Cs2NaBiCl6 (P4/mmm) (pressure: 8 GPa) was studied in LDA, where its hole eff. mass (directional harmonic avg.) equals 0.487 m₀.
InGaAl2P4 (R3m) (-1% biaxial strain in the (0001) plane) was studied in PBEsol (remark: without LO-TO splitting), where its ω_max(Γ) equals 461 1/cm.
ordered Zn0.5Hg0.5S0.75Se0.25 (R3m) was studied in Stillinger-Weber (force field), where its Voigt–Reuss–Hill shear modulus equals 28.18 GPa, its Young's modulus (Voigt–Reuss–Hill average) equals 75.49 GPa, its elastic modulus C11 equals 118.8 GPa, its elastic modulus C12 equals 57.67 GPa, its elastic modulus C13 equals 56.71 GPa and its elastic modulus C33 equals 125.8 GPa.
Ni9Al3C (P4/mmm) (-2.4% biaxial strain in the (001) plane) was studied in PBE, where its atomic volume equals 10.9 A^3/atom.
Within PBE+D3(BJ), BSb (F-43m) is found to have a calculated minimum direct band gap of 3.027 eV.
MgCo6Ge6 (P6/mmm) (under uniaxial strain of +3.6% in the [11-20] direction) was studied in r2SCAN, where its electronic DOS in a window of about ±0.4 eV centered on the Fermi energy equals 0.472 states/eV per atom, its E_strained − E_unstrained equals 12.43 meV atom⁻¹ and its tension-positive uniaxial stress equals 8.570 GPa.
Within RPBE, ordered PbHgSe0.5S0.5Te (Pmm2) (remark: doubtful: the gap is so narrow that the bands may be crossed or inverted) is found to have a calculated Eg of 0.13 eV.
Within PET-OMAD-S (machine-learned potential), VMoN2 (P-6m2) is found to have a lowest optical phonon frequency at Γ (imaginary shown as negative) of 234.4 1/cm.
SrIr2 (Fd-3m) was studied in PBEsol, where its formation enthalpy equals -0.23 eV per atom.
When ZrO2 (Fm-3m) is measured, the electronic permittivity is 4.8 (cubic) and the refractive index is 2.17 (cubic). When ZrO2 (baddeleyite, P21/c) is measured, the size of the birefringence is 0.07 (single crystal, at 589 nm). cubic ZrO2 (Fm-3m) was studied in LDA, where its lowest optical phonon frequency at Γ (imaginary shown as negative) equals 266.5 1/cm, its mean clamped-ion dielectric constant equals 5.816, its mean long-wavelength refractive index equals 2.412 and its birefringence (ne − no) equals 0.000.
Within PBE, Mg2SnSiO6 (R3) (+2.4% uniaxial strain along [0001]) is found to have a lattice parameter along the a axis of 5.070 angstrom, a c-axis lattice parameter of 14.11 angstrom, a crystallographic density Dx of 4.622 g/cm3, a mean NN distance of 1.904 angstrom, a min. Sn–1NN distance of 2.044 angstrom and a longest Sn bond length in the first coordination shell of 2.133 angstrom.
ordered Sn0.5Si0.5O2 (Cmmm) ((001) in-plane biaxial strain of +2%, no out-of-plane cell relaxation) was studied in PBEsol+D3(BJ), where its hole eff. mass (directional harmonic avg.) equals 1.408 m₀.
Within PET-MAD-S 1.6 (machine-learned potential), ordered In0.5Ga0.25Al0.25N (P21) (strained +4.5% in shear between [100] and [010]) is found to have an E_strained − E_unstrained of 5.744 meV atom⁻¹ and a shearing stress (τ) of 3.194 GPa.
Experimentally, SiC (phase not stated) has a formation enthalpy of -65.3 kJ/mol (298 K). Within PBE, 2H-SiC (starting prototype: wurtzite) (remark: doubtful: it includes the strain energy of another functional's geometry) is found to have a formation enthalpy of -0.32 eV per atom.
Sc5In2N7 (I4/mmm) (biaxially strained by -2.25% in the (001) plane) was studied in PBEsol (remark: doubtful), where its E_strained − E_unstrained equals 17.06 meV atom⁻¹.
Measurements on unstrained CuGaS2 (I-42d) find a volume of 18.75 Å³/atom (diffraction). CuGaS2 (P3m1) (-3% biaxial strain in the (0001) plane) was studied in PET-OMat-S (machine-learned potential), where its atomic volume equals 18.6 A^3/atom.
Within PBE+U, Li5Sn2Mn5O12 (C2) is found to have a maximum local spin moment of 4.600 μB.
Within MACE-MPA-0+D3(BJ) (machine-learned potential), Sc5InN6 (C2/m) (biaxially strained by -1.6% in the (001) plane) is found to have an E_strained − E_unstrained of 8.720 meV atom⁻¹ and a mean in-plane normal stress in the tension-positive convention of -7.971 GPa.
Within LDA, Mn2FePtNi4 (Pmm2) is found to have a net magnetization of 1.19 Bohr magnetons per atom.
NbMoS2Se2 (P3m1) was studied in PBE+D3(BJ), where its crystallographic density Dx equals 5.935 g/cm3, its mean NN distance equals 2.474 angstrom, its lattice parameter along the a axis equals 3.286 angstrom, its c-axis lattice parameter equals 12.29 angstrom and its avg. NN distance at the Nb site (6 neighbors) equals 2.513 angstrom.
ZrH4 (Cmcm) was studied in r2SCAN+rVV10 (remark: doubtful: it includes the strain energy of another functional's geometry), where its formation enthalpy equals -0.22 eV per atom.
BaGa2ZrO6 (P4/mmm) was studied in PET-OMat-S (machine-learned potential), where its K0 equals 165 GPa.
Within SevenNet-l3i5 (machine-learned potential), FeNiB2 (Pmc21) (under uniaxial strain of -1.5% in the [100] direction) is found to have an E_strained − E_unstrained of 1.009 meV atom⁻¹ and a tension-positive uniaxial stress of -2.615 GPa.
BaTiGe (P4/nmm) (biaxially strained by +0.8% in the (001) plane) was studied in SevenNet-l3i5 (machine-learned potential), where its atomic volume equals 31.3 A^3/atom.